First-principles data

Within optB88-vdW, Mn6CN2 (P-31m) (at 10 GPa) is found to have a net magnetic moment μ of 1.07 μB per atom.

Within DFT (r2SCAN), tetragonal Ba2MgN2 (I4/mmm, #139) (remark: doubtful: the gap is so narrow that the bands may be crossed or inverted) is found to have a calculated direct gap Eg,dir of 0.126 eV.

Within SevenNet-0 (machine-learned potential), tetragonal AgSnBi (P4/nmm, #129) is found to have an average volume per atom of 28.0 Å³ per atom.

Within DFT-LDA, PdSi2 (C2/m) is found to have an average DOS within approximately ±0.2 eV of the Fermi level of 0.276 states/eV per atom.

Within DFT (r2SCAN), monoclinic CaSnSb2O8 (C2/m, #12) is found to have a calculated Eg of 1.42 eV.

Ca3Fe2O4Cl2 (I4/mmm) (on the lattice of Sr3Fe2O4Cl2) was studied in DFT (PBEsol), where its calculated Eg equals 0.00 eV.

monoclinic LuNiF5 (C2/c, #15) was studied in hybrid DFT (HSE06), where its largest single-site spin moment (m_max) equals 1.805 μB.

cubic Sc3BiO (Pm-3m, #221) was studied in vdW-DF2, where its lowest Γ-point phonon frequency excluding acoustic modes (imaginary reported as negative) equals 100.6 1/cm.

Within DSH, monoclinic Ba2SnTe3 (C2/c, #15) (at 4.5 GPa) is found to have a calculated Eg of 1.93 eV.

Ti4Co2AuIn4 (P2/m) was studied in DFT (PBEsol), where its enthalpy of formation equals -0.34 eV atom⁻¹.

Mn2Li3Au3 (Pmmm) was studied in HISS (remark: not the ground state), where its average volume per atom equals 16.8 Å³ per atom.

Within DFT (PBEsol), rhombohedral PtCo2Ni2Al5 (R3m, #160) (remark: doubtful) is found to have a near-EF spin polarization of -16.96 % and a largest single-site spin moment (m_max) of 0.301 μB.

tetragonal Sc5In4Ga (P4/mmm, #123) was studied in PET-OMAD-S (machine-learned potential), where its average volume per atom equals 20.9 Å³ per atom.

Within DFT (PBEsol), IrNi4CuAl4 (Cm) is found to have a unit-cell parameter a of 13.22 Å, a b-axis length of 3.876 Å, a lattice constant c of 5.021 Å, a density ρ of 8.291 g/cc, an average nearest-neighbor distance ⟨dNN⟩ of 2.449 Å and an angle between the a and c axes of the conventional cell of 111.3 deg.

Within TPSS, SrMg3PbN4 (Cm) (-1.5% uniaxial strain along [001]) is found to have a calculated Eg of 0.42 eV.

orthorhombic C6H2Br2N2O (P212121, #19) (at 1 GPa) was studied in rVV10, where its average volume per atom equals 13.0 Å³ per atom. Experimentally, C6H2Br2N2O (P212121) at ambient pressure has a volume of 13.87 Å³/atom (200 K, diffraction).

TaCo3 (I4/mmm) was studied in WC, where its reflectance (589 nm) equals 62.05 %, its refractive index at 589 nm equals 4.697, its k (589 nm) equals 4.129, its refractive index at 193 nm equals 1.125 and its k (193 nm) equals 2.520.

Within DFT (PBEsol), monoclinic Rh3Ni3Cu (Cm, #8) is found to have an enthalpy of formation of 0.07 eV atom⁻¹.

Ga3Al2As5 (I-4m2) (-2% biaxial strain in the (001) plane) was studied in DFT (r2SCAN), where its unit-cell parameter a equals 3.934 Å, its lattice constant c equals 28.81 Å, its density ρ equals 4.751 g/cc, its average nearest-neighbor distance ⟨dNN⟩ equals 2.437 Å, its shortest bond length from Ga to its first coordination sphere equals 2.436 Å and its d_max from Ga to its first coordination shell equals 2.440 Å.

Within M06, tetragonal SiGe7 (P-4m2, #115) (uniaxially strained by +3% along [001], zero transverse strain) is found to have a calculated direct gap Eg,dir of 0.911 eV.

Within DFT (r2SCAN), tetragonal CaMnAlIn2 (P4/mmm, #123) (remark: not the ground state; doubtful) is found to have an average volume per atom of 22.9 Å³ per atom.

monoclinic C34H28N4 (C2/m, #12) (at 6 GPa) was studied in r²SCANh, where its calculated direct gap Eg,dir equals 1.569 eV.

orthorhombic Sn5STe4 (Imm2, #44) ((100)-plane biaxial strain: +1.5%) was studied in hybrid DFT (HSE06), where its calculated direct gap Eg,dir equals 0.499 eV.

Within DFT (PBEsol), TaCu5 (P-62m) is found to have an average DOS within approximately ±0.2 eV of the Fermi level of 0.437 states/eV per atom.

Ti2Fe2Ir2SnAl (P-4m2) (-1% uniaxial strain along [110]) was studied in hybrid DFT (HSE06), where its net magnetic moment μ equals 0.13 μB per atom.

Au5In2Sn2 (P-3m1) (at 2 GPa) was studied in optPBE-vdW, where its average volume per atom equals 22.7 Å³ per atom.

cubic HfAg3 (Pm-3m, #221) (at the lattice parameters of VAg3) was studied in rev-vdW-DF2, where its average DOS within approximately ±0.2 eV of the Fermi level equals 1.179 states/eV per atom and its mean carrier speed at the Fermi energy equals 3.201 10⁵ m/s.

Zn2HfSnO6 (R3) was studied in DFT (r2SCAN), where its calculated direct gap Eg,dir equals 3.050 eV.

monoclinic ZrS3 (P21/m, #11) (uniaxially strained by -1.5% along [001]) was studied in DFT-LDA, where its calculated Eg equals 0.95 eV. When unstrained ZrS3 (monoclinic, P21/m) is measured, the optical gap is 2.17 eV (single crystal, optical transmission).

Within DFT (r2SCAN), orthorhombic In3GaAs2Sb2 (Pmm2, #25) ((001)-plane biaxial strain: +1.5%) is found to have a unit-cell parameter a of 4.460 Å, a b-axis length of 4.481 Å, a lattice constant c of 12.28 Å, a density ρ of 5.464 g/cc, an average nearest-neighbor distance ⟨dNN⟩ of 2.683 Å and a shortest bond length from As to its first coordination sphere of 2.574 Å.

orthorhombic C6H10N2O4 (Ibam, #72) (at 6 GPa) was studied in DFT-LDA, where its calculated Eg equals 1.34 eV.

trigonal BaRhO6Cl (P312, #149) was studied in TASK (remark: doubtful), where its harmonic mean of the directional hole effective masses equals 3.138 m₀.